DFT results

formula & space group & system & functional & remark & result & measured \\
\hline
YCdRbBr₅Cl & P1 & - & GGA-PBEsol & - & average high-frequency dielectric constant 3.116; polarization-averaged long-wavelength refractive index 1.765 & - \\
NbTaK₂O₆ & Imm2 & under biaxial strain of -2% in the (010) plane & GGA-PBEsol & doubtful: the cell's symmetry or starting geometry may have kept it from a lower structure & average high-frequency dielectric constant 5.856 & - \\
Ag₃K₃As₂ & R3̄m & - & r2SCAN+D4 & - & average high-frequency dielectric constant 7.369; polarization-averaged long-wavelength refractive index 2.715 & - \\
BiSc₃As₄O₁₆ & P2 & - & GGA-PBEsol & - & average high-frequency dielectric constant 4.860; polarization-averaged long-wavelength refractive index 2.205 & - \\
K₂GeSeTe & P2₁/m & - & GGA-PBEsol & doubtful & average high-frequency dielectric constant 6.766; polarization-averaged long-wavelength refractive index 2.601 & - \\
Zn₃AsBr₃ & Pm & - & GGA-PBEsol & doubtful & average high-frequency dielectric constant 5.349; polarization-averaged long-wavelength refractive index 2.313 & - \\
ZnAl2SeS3 & Cm & - & r2SCAN+D3(BJ) & - & average high-frequency dielectric constant 5.008; polarization-averaged long-wavelength refractive index 2.238 & - \\
Ca4ZnCdAs4 & Cm & - & r2SCAN+D3(BJ) & - & average high-frequency dielectric constant 9.193; polarization-averaged long-wavelength refractive index 3.032 & - \\
RaBaTe₆ & P4̄ & - & r2SCAN meta-GGA & doubtful & average high-frequency dielectric constant 9.822; polarization-averaged long-wavelength refractive index 3.134 & - \\
ScC₃O₆H₃ & R3m & - & HLE16 & - & average high-frequency dielectric constant 3.405; polarization-averaged long-wavelength refractive index 1.845; ne − no -0.082 & - \\
ZnCd₂Mg₂Te₅ & I4̄m2 & - & GGA-PBEsol & doubtful & average high-frequency dielectric constant 7.406; lattice thermal conductivity (κxx + κyy + κzz)/3 at room temperature 3.900 W/m·K; lattice contribution to the thermal conductivity normal to the c axis at room temperature 4.416 W/m·K; average lattice thermal conductivity of the isotopically pure crystal at room temperature 3.974 W/m·K; polarization-averaged long-wavelength refractive index 2.721 & - \\
Sb₂SO₆ & C2/c & - & AK13 & - & average high-frequency dielectric constant 3.619; polarization-averaged long-wavelength refractive index 1.902 & - \\
PtK₂S₂ & Cmc2₁ & - & r2SCAN meta-GGA & - & average high-frequency dielectric constant 4.847; polarization-averaged long-wavelength refractive index 2.202 & - \\
CdBeO₂ & Pmc2₁ & - & GGA-PBEsol & doubtful & average high-frequency dielectric constant 4.827; polarization-averaged long-wavelength refractive index 2.197 & - \\
BaSrSn2N4 & I-4 & - & GGA-PBEsol & doubtful & average high-frequency dielectric constant 6.807; polarization-averaged long-wavelength refractive index 2.609 & - \\
SnLi₂K₂Te₄ & Fmm2 & under biaxial strain of +1.2% in the (001) plane & GGA-PBEsol & doubtful & average high-frequency dielectric constant 6.835; polarization-averaged long-wavelength refractive index 2.614 & - \\
AgCuMg₂Cs₂Se₄ & C2/m & - & HLE16 & - & average high-frequency dielectric constant 3.521; polarization-averaged long-wavelength refractive index 1.877 & - \\
Cd5MgS4Se2 & Pmm2 & - & GGA-PBEsol & doubtful & average high-frequency dielectric constant 6.293; polarization-averaged long-wavelength refractive index 2.509 & - \\
Ga₃AlP₂Sb₂ & C2 & under biaxial strain of -2% in the (100) plane & GGA-PBEsol & doubtful & average high-frequency dielectric constant 13.06; polarization-averaged long-wavelength refractive index 3.614 & - \\
InRhF6 & R-3 & - & N12 & - & average high-frequency dielectric constant 3.050; polarization-averaged long-wavelength refractive index 1.746 & - \\
Ruddlesden-Popper distrontium titanate & I4/mmm & - & DFT-LDA & - & average high-frequency dielectric constant 5.034; polarization-averaged long-wavelength refractive index 2.244; ne − no -0.075 & electronic permittivity 4.5 (powder, infrared reflectivity fit) \\
TaTlF₆ & Fm3̄m & - & GGA-PBEsol & - & average high-frequency dielectric constant 1.996; polarization-averaged long-wavelength refractive index 1.413; ne − no 0.000 & - \\
AgTeO & P1 & under biaxial strain of -1% in the (001) plane & GGA-PBEsol & doubtful & average high-frequency dielectric constant 11.51; polarization-averaged long-wavelength refractive index 3.393 & - \\
HgZn4S4Se & Imm2 & - & GGA-PBEsol & doubtful & average high-frequency dielectric constant 7.173; lattice thermal conductivity (κxx + κyy + κzz)/3 at room temperature 3.812 W/m·K; average lattice thermal conductivity of the isotopically pure crystal at room temperature 3.936 W/m·K; polarization-averaged long-wavelength refractive index 2.678 & - \\